First-principles data

At the DFT-r2SCAN level, ThGa2 (#191) shows a heat of formation of -0.7 eV per atom. Experimentally, ThGa2 (I41/amd) has a formation enthalpy of -165.3 kJ/mol, or -0.5711 eV/atom (298.15 K, high-temperature gallium solution calorimetry).

According to DFT-r2SCAN, SrCaSn (#62) has a heat of formation of -0.8 eV per atom.

According to DFT-r2SCAN, Zr4C3H (#166) has a heat of formation of -0.9 eV per atom.

According to DFT-r2SCAN, SnSb2Te (#160) has a heat of formation of -0.1 eV per atom.

According to DFT-r2SCAN, RbK2Si3B2O10Cl (#1) has a heat of formation of -2.7 eV per atom.

At the DFT-r2SCAN level, KNbWO6 (#160) shows a heat of formation of -2.6 eV per atom.

According to DFT-r2SCAN, RaPd3Ga2 (P6/mmm) has a heat of formation of -0.7 eV per atom.

At the DFT-r2SCAN level, Li2TcN3 (#36) shows a heat of formation of -0.4 eV per atom.

According to DFT-r2SCAN, Ca2HfNF5 (#44) has a heat of formation of -3.6 eV per atom.

At the DFT-r2SCAN level, NbRhSb (#186) shows a heat of formation of -0.4 eV per atom.

At the DFT-PBEsol level, MgPdIn (#216) shows a heat of formation of -0.4 eV per atom.

According to DFT-r2SCAN, Zr5Si3P (#193) has a heat of formation of -1.0 eV per atom.